Simulation summary

formula  space group  system  method  result  measured
1T-hafnium diselenide  P-3m1, No. 164  -1% uniaxial strain along [0001]  HSE06+D3(BJ)  calculated band gap Eg 1.13 eV  unstrained HfSe2 (P-3m1): band gap = 1.1 eV
ordered NaGaSTe0.5Se0.5  Pm, No. 6  -  GGA-PBEsol  electron effective mass 0.67 m0  -
Li2ZnGeS4  I-42m, No. 121  -  r²SCAN  lowest q = 0 optical phonon frequency ν_opt (minus sign if imaginary) 110.5 cm-1; mean clamped-ion dielectric constant 4.663; static refractive index n(0) averaged over directions 2.159; optical anisotropy Δn (ne − no) -0.121  -
ordered Ga0.75Al0.25P0.5Sb0.5  Cmm2, No. 35  +4.5% uniaxial strain along [001], other dimensions held  rVV10+SOC  energy difference ΔE with respect to the unstrained lattice 14.15 meV atom⁻¹; stress along the uniaxial loading direction (positive for tension) 3.864 GPa  -